Simulation summary

[DFT-r2SCAN] WMoS3Te (P3m1): calculated minimum direct energy gap = 0.851 eV
[LAK] AuScSbCl (R3m), at a pressure of 1.5 GPa: calculated minimum direct energy gap = 0.530 eV
[LDA (VWN)] O1-nickel dioxide (P-3m1), (0001) biaxial strain, ε = -0.75%: calculated minimum direct energy gap = 0.962 eV
[DFT-PBEsol] fluorite cadmium fluoride, lattice fixed to that of CaF2: calculated minimum direct energy gap = 3.348 eV [measured: unstrained CdF2 (Fm-3m): smallest direct gap 8.4 eV]
[DFT-PBEsol] In2O3 (Pbcn): calculated minimum direct energy gap = 0.684 eV [measured: In2O3 (bixbyite, Ia-3): optical gap 3.71 eV]
[DFT-PBEsol] ilmenite-type lithium tantalate: calculated minimum direct energy gap = 4.434 eV [measured: LiTaO3 (R3c): smallest direct gap 4.9 eV (298 K)]
[HSE06+D3(BJ)] MgZnH3F (Amm2): calculated minimum direct energy gap = 3.430 eV
[HSE06@PBE] GeSi7C8 (P3m1): calculated minimum direct energy gap = 4.302 eV
[optB86b-vdW] LuScAl2O6 (P21/c): calculated minimum direct energy gap = 3.105 eV
[DFT-HSE06] Ge5Si (P3m1): calculated minimum direct energy gap = 0.948 eV
[HSE03] lanthanum lutetium oxide (P3m1): calculated minimum direct energy gap = 5.679 eV [measured: LaLuO3 (Pnma): optical gap 5.6 eV (at an unstated temperature, on a single crystal)]
[HSE06@PBE] α-LiAlO2 (R-3m), +2.4% biaxial strain in the (0001) plane, other dimensions held: calculated minimum direct energy gap = 7.718 eV
[SCAN] Ge3Si5 (P3m1): calculated minimum direct energy gap = 0.902 eV
[HSEsol] Pb2SSe, 2D form, +4% uniaxial strain along the shortest lattice vector: calculated minimum direct energy gap = 1.703 eV
[GW (G0W0@PBE)] tetragonal lead titanate: calculated minimum direct energy gap = 3.934 eV
[HSE06@PBE] Sn2Ge2S3Te, 2D form: calculated minimum direct energy gap = 1.222 eV